Simulation summary

Mg2 S4 Si1 (P$\bar{3}$m1), under uniaxial strain of +1% in the [11$\bar{2}$0] direction; r²SCAN; average volume per atom: 20.0 Å3/atom
Pt1 S2 Se4 Zr2 (P3m1); r2SCAN+D3(BJ); average volume per atom: 23.3 Å3/atom
K7In5Sb4O16 (P2); r²SCAN; average volume per atom: 17.6 Å3/atom
Cu2 Ni6 Pb11 Sn1 (Pm); r²SCAN; average volume per atom: 21.5 Å3/atom
Pb5 Se6 Sn1 (P$\bar{3}$m1), +1% biaxial strain parallel to (11$\bar{2}$0); r²SCAN; average volume per atom: 29.5 Å3/atom
HfIr6Sn (P4/mmm); mBEEF; average volume per atom: 14.8 Å3/atom
ordered Zr$_{0.5}$Ti$_{0.5}$S$_2$ (P2/m); HSE06+D3; average volume per atom: 21.2 Å3/atom
oxygen (O) (P4$_2$/mnm), at p = 8 GPa; LDA; average volume per atom: 10.0 Å3/atom
Pt3 S8 Sn1 (C2/m); r2SCAN+rVV10; average volume per atom: 19.9 Å3/atom
Ag1 Mg2 Ni1 (Fm$\bar{3}$m); MACE-MPA-0 (machine-learned potential); average volume per atom: 16.4 Å3/atom
Ag2 Bi2 O4 Se2 Zr1 (I4/mmm), +1.5% biaxial strain parallel to (001); BEEF-vdW; average volume per atom: 17.7 Å3/atom
cadmium selenide (CdSe) (P6$_3$/mmc), initialized in the NiAs-type phase; SCAN+rVV10; average volume per atom: 23.0 Å3/atom [lab value: CdSe (P63mc): volume = 28.05 Å³/atom (diffraction)]
C$_{13}$H$_{11}$Br$_2$N$_2$Sb (Cm), +2% biaxial strain parallel to (001); r²SCAN; average volume per atom: 13.3 Å3/atom [lab value: unstrained C13H11Br2N2Sb (Cm): volume = 12.23 Å³/atom (120 K, diffraction)]
Au1 Cu5 (Pmmn), under uniaxial strain of -0.75% in the [001] direction; EAM (force field); average volume per atom: 12.5 Å3/atom
Mg1 Pb1 Se2 (Amm2); rev-vdW-DF2; average volume per atom: 26.3 Å3/atom
C10H10AuN2S8 (P-1); PET-OMAD-S+D3(BJ) (machine-learned potential); average volume per atom: 12.0 Å3/atom [lab value: volume = 13.30 Å³/atom (150 K, diffraction)]
ScGa2AlN4 (Pm), at 2 GPa; PET-OMAD-S+D3(BJ) (machine-learned potential); average volume per atom: 11.5 Å3/atom
Hf1 Mg1 Sc1 (I4mm); MS0; average volume per atom: 22.9 Å3/atom
ordered Mg$_{0.25}$Hg$_{0.75}$Se$_{0.75}$Te$_{0.25}$ (P3m1), +3% biaxial strain parallel to (11$\bar{2}$0); r²SCAN; average volume per atom: 31.1 Å3/atom
ordered Pt$_3$Al$_{0.5}$In$_{0.5}$ (I4/mmm); PET-MAD-S 1.6 (machine-learned potential); average volume per atom: 15.5 Å3/atom
MnNiZn2 (I4/mmm), at 3 GPa; PBEsol; average volume per atom: 12.0 Å3/atom
B1 Ga5 In1 Sb7 (R3m); r²SCAN; average volume per atom: 28.2 Å3/atom
Fe3 Mn1 Ni1 Pt1 (Pmm2), at p = 2.5 GPa; PBEsol (remark: doubtful); average volume per atom: 11.5 Å3/atom
ordered Ge$_{0.75}$Si$_{0.25}$ (P2$_1$/m), +1% biaxial strain parallel to (001); CHGNet 0.3.0 (machine-learned potential); average volume per atom: 23.0 Å3/atom